First-principles data

At the r2SCAN level, tetragonal In2AlN2P (No. 119) shows a density of 5.379 g/cc, an avg. NN distance rNN of 2.133 Å, a unit-cell parameter a of 3.627 Å, a c of 14.81 Å and a mean In-site bond distance (CN = 4) of 2.331 Å.

At the PBEsol level, rhombohedral LiNaN2O6 (No. 148) shows a density of 2.367 g/cc, an avg. NN distance rNN of 1.461 Å, a unit-cell parameter a of 4.878 Å, a c of 15.73 Å, an average nearest-neighbor distance around Na (CN = 6) of 2.398 Å and an average nearest-neighbor distance around Li (CN = 6) of 2.124 Å.

According to PBEsol, TaWMo2 (Cmm2) has a density of 14.52 g/cc, an avg. NN distance rNN of 2.708 Å, a unit-cell parameter a of 3.165 Å, a b of 4.504 Å, a c of 8.933 Å and a mean W-site bond distance (CN = 14) of 2.931 Å.

Measurements on Al3Lu (Pm-3m) find a = 4.19 Å. At the PBEsol level, L12 Al3Lu (No. 221) shows a density of 5.961 g/cc, an avg. NN distance rNN of 2.932 Å, a unit-cell parameter a of 4.146 Å and a mean Al-site bond distance (CN = 12) of 2.932 Å.